DFT results

formula  space group  case  experiment  method  remark  result
Ta$_2$OsRu  C2, #5  -  -  r2SCAN  -  theoretical electronic band gap 0.00 eV
RhCu3Al6  P3m1  (11-20) surface, 8.3 Å film  -  r2SCAN  -  work function Φ 4.70 eV
InSiTeS$_2$  -  free-standing 2D crystal  -  HSE06  -  average distance from each atom to its closest neighbor 2.313 Å; thickness d from the bottommost to the topmost atom 3.928 Å; lattice parameter a 6.435 Å; lattice parameter b 11.39 Å; average distance between each Te atom and its closest neighbour 2.501 Å; average distance between each S atom and its closest neighbour 2.131 Å
Hf2WAl3  R-3m  -  -  HSE06  -  formation energy per atom -0.40 eV per atom
WMo$_3$N$_2$  P$\bar{4}$m2, #115  neutral W vacancy (V$_{\mathrm{W}}$), 24-atom cell, from the pure elements  -  r2SCAN  -  E$_{form}$ 0.74 eV
Hf$_3$Te$_2$  I4/mmm, #139  free-standing 2D crystal, 2 layers  -  r2SCAN+D3(BJ)  -  cleaving energy 0.57 J m⁻²
ZrCoGe (100) surface  P4/nmm, #129  3.8 Å film  -  r2SCAN  -  work function Φ 4.20 eV
BaMnRhAsP  C222$_1$, #20  -  -  PET-OMat-S (machine-learned potential)  -  G$_H$ 35.56 GPa; modulus of elasticity (Hill average) 87.39 GPa; max. Γ phonon freq. (computed cell) 375.5 cm⁻¹; formation energy referenced to the I$\bar{4}$m2 phases of BaMnRhP$_2$ and BaMnRhAs$_2$ 10.29 meV/atom; Poisson's ratio ν$_H$ in the Hill approximation 0.229; isotropic aggregate V$_P$ 3.950 km/s
SnSi$_7$  P2$_1$/m, #11  -  -  r2SCAN  -  lattice parameter a 6.852 Å; lattice parameter b 3.909 Å; lattice parameter c 13.15 Å
Cs2IrCl4Br2  I4/mmm  (101) face, 11.9 Å thick  -  PBEsol  -  surface energy per unit area 0.08 J m⁻²
Cs2KCrBr6  Fm-3m  (110) surface, 7.9 Å film  -  HSE12  -  theoretical electronic band gap 3.42 eV
Zr$_6$GaBi$_2$  P$\bar{6}$2m, #189  -  -  LDA  -  DOS within ~0.4 eV of E$_F$ 0.520 states/eV per atom
Ti2TaMoCo12  Fmm2  -  -  r2SCAN  doubtful  theoretical electronic band gap 0.00 eV
In$_4$P$_2$AsSb (11$\bar{2}$0) surface  P3m1, #156  10.7 Å film  -  HSE06  doubtful: it includes the strain energy of another functional's geometry  surface energy per unit area 0.42 J m⁻²
LiAgLu$_2$Te$_4$  P2/m, #10  -  -  PBEsol0  doubtful: it includes the strain energy of another functional's geometry  formation energy referenced to the P$\bar{3}$m1 phases of LiLuTe$_2$ and AgLuTe$_2$ 1.555 meV/atom
Zr$_2$InN MAX phase  -  Si-for-In substitution (Si$_{\mathrm{In}}$), 1 in 8  -  LDA  doubtful: it includes the strain energy of another functional's geometry  substitution energy 0.18 eV
Ag$_2$Zn$_5$Al  I4/mmm, #139  In-for-Zn substitution (In$_{\mathrm{Zn}}$) (next to 4 Ag, 2 Al and 6 Zn), 1 in 20  -  r2SCAN  -  lattice parameter a 5.590 Å; lattice parameter c 7.983 Å; avg. dopant–NN distance (12 neighbors) 2.895 Å; atomic volume change ΔΩ/Ω$_0$ 2.860 %
MnZn4Ga8  Immm  -  -  r2SCAN  -  formation energy per atom 0.03 eV per atom
MgLuNO  P4/mmm, #123  -  -  SevenNet-l3i5 (machine-learned potential)  -  volume per atom 12.0 Å3/atom
Mo$_2$GaC MAX phase (10$\bar{1}$0) surface  P6$_3$/mmc, #194  10.5 Å film  bulk Mo2GaC (P63/mmc): band gap 0 eV (a metal, no gap)  HSE06  -  theoretical electronic band gap 0.00 eV
K2CdGeSeS3  Cm  -  -  PET-OMat-S (machine-learned potential)  -  formation energy per atom -0.84 eV per atom
Cd$_2$Zn$_5$S$_7$  Cm, #8  Mg-for-Cd substitution (Mg$_{\mathrm{Cd}}$) (site 1 of 2), 1 in 4  -  PBEsol  -  theoretical largest E$_g$ near the Fermi energy 1.799 eV; theoretical highest occupied to lowest unoccupied eigenvalue gap 1.799 eV
Sc4ZrNi5  P4/mmm  (101) surface, 6.1 Å film  -  HSE12s  doubtful: it includes the strain energy of another functional's geometry  surface energy per unit area 1.77 J m⁻²
BaHf$_4$S$_8$  R$\bar{3}$m, #166  N-for-S substitution (N$_{\mathrm{S}}$) (site 2 of 2), 1 in 16  -  SevenNet-0 (machine-learned potential)  -  substitution energy -0.04 eV